Computed values

- Ni2GeSi in Pmn21, +2% uniaxial strain along [100], other dimensions held: PBE mean distance to the nearest neighbour 2.332 Å, shortest distance from Ge to its first shell of neighbours 2.376 Å, longest distance from Ge to its first shell of neighbours 2.810 Å
- YScAl2O6 in P21/c, No. 14: SevenNet-0+D3(BJ) (machine-learned potential) lowest optical phonon at the zone centre (negative if imaginary) -63.57 cm⁻¹
- Sn3Ge2Pb in Imm2, No. 44: PET-OMat-S (machine-learned potential) volume 33.3 Å³ per atom
- Zn5S3SeTe in R3m, No. 160: LDA lowest optical phonon at the zone centre (negative if imaginary) 35.07 cm⁻¹
- zirconium tetrachloride in P2/c, No. 13: LDA calculated smallest direct gap 3.465 eV
- ordered AlAs0.875Sb0.125 in Pm, No. 6, -1% biaxial strain in the (001) plane: PET-OMat-S (machine-learned potential) energy relative to the unstrained cell 1.875 meV/atom, mean in-plane stress, positive in tension -1.244 GPa
- TiPtSi2 in Pmmm, No. 47, -1.2% uniaxial strain along [010]: PBEsol lattice constant a 3.494 Å, lattice constant b 3.798 Å, lattice constant c 4.202 Å, density 8.906 g/cm³, mean distance to the nearest neighbour 2.580 Å, shortest distance from Si to its first shell of neighbours 2.580 Å
- Zn2CuGeO4 in R3m, No. 160: PBE formation energy -1.03 eV per atom
- wurtzite aluminum arsenide in P63mc, No. 186: r²SCAN+D3(BJ) (remark: without LO-TO splitting) highest zone-center phonon frequency 370 cm⁻¹ [observed: AlAs (zinc blende, F-43m): highest zone-centre phonon 363 cm⁻¹ (Raman)]
- CaSrSn2O6 in P4/mmm, No. 123: AM05 (remark: doubtful: it includes the strain energy of another functional's geometry) formation energy -2.10 eV per atom
- Li2NbBiO6 in R3, No. 146, R3 order with 50% unlike pairs: SCAN (remark: doubtful: it includes the strain energy of another functional's geometry) energy relative to the R3 order with 46% unlike pairs 86.42 meV/atom
- ordered Hg0.2Zn0.8S in I-4m2, No. 119: LDA (remark: without LO-TO splitting) highest zone-center phonon frequency 339 cm⁻¹
- AgSbF4 in Cmmm, No. 65: GW (G0W0@PBE) calculated smallest direct gap 4.190 eV
- InGaO3 in R-3, +1% uniaxial strain along [1-100]: PBEsol volume 11.2 Å³ per atom [observed: unstrained InGaO3 (P63/mmc): volume 11.42 Å³/atom (diffraction)]
- BiGe2SbSe5 in P3m1: r2SCAN (remark: doubtful: it includes the strain energy of another functional's geometry) formation energy -0.25 eV per atom
- ordered SrGa1.5Al2.5 in P2, No. 3, at 3 GPa: PBEsol lattice constant a 6.105 Å, lattice constant b 6.124 Å, lattice constant c 6.222 Å, density 4.230 g/cm³, mean distance to the nearest neighbour 2.700 Å, shortest distance from Sr to its first shell of neighbours 3.254 Å
- Mg4OsN4 in P-43m, No. 215: PBEsol (remark: doubtful) net magnetic moment 0.20 μB per atom
- Cd3HgSe4 in R-3m: PBEsol volume 22.4 Å³ per atom
- Fe2RhCoAl4 in P4/mmm, No. 123: SevenNet-l3i5 (machine-learned potential) shear modulus (Hill average) 98.17 GPa, Young's modulus (Hill average) 254.7 GPa, elastic constant C11 295.2 GPa, elastic constant C12 171.2 GPa, elastic constant C13 153.4 GPa, elastic constant C33 338.0 GPa
- rubidium aluminate in Fd-3m, No. 227, +0.8% biaxial strain in the (111) plane: PBEsol volume 16.7 Å³ per atom [observed: unstrained RbAlO2 (Fd-3m): volume 15.47 Å³/atom (diffraction)]
- MnPTe3 in C2, No. 5: r²SCAN0 largest spin moment on one atom 3.985 μB
- ordered NiGe0.25Si0.75 in R3, No. 146: PBE density of states within about 0.2 eV of the Fermi level 0.360 states/eV per atom
- HfTi4V2N7 in R3m, No. 160: GFN1-xTB (tight binding) (remark: doubtful: it relaxed to a cell whose proportions differ from the given one's by over 8%) volume 8.7 Å³ per atom
- Co2PtNi2 in R-3m, -0.8% biaxial strain in the (0001) plane: PBEsol calculated band gap 0.00 eV
- ScIn2YN4 in P3m1, +3% biaxial strain in the (11-20) plane: GLLB-SC calculated band gap 1.55 eV
- TaVO4 in P-421m, No. 113, spins ferromagnetic: r²SCAN+rVV10 largest spin moment on one atom 1.790 μB
- W3MoS6Se2 in P3m1, No. 156: optB88-vdW mean electron effective mass 0.69 electron masses
- Pb3SeO6 in Cmcm, No. 63, at 3 GPa: r²SCAN+rVV10 volume 17.3 Å³ per atom
- TiIn3N4 in Pm-3m, No. 221: GFN1-xTB (tight binding) volume 12.0 Å³ per atom
- Si11C in Pm, +0.5% biaxial strain in the (001) plane: GFN1-xTB (tight binding) volume 20.1 Å³ per atom
- NbWMo2Se8 in P3m1, No. 156: GFN1-xTB (tight binding) density of states within about 0.4 eV of the Fermi level 0.286 states/eV per atom
- ordered Hf0.25Zr0.75O2 in P-4m2, No. 115, -3% uniaxial strain along [110]: PBEsol volume 10.9 Å³ per atom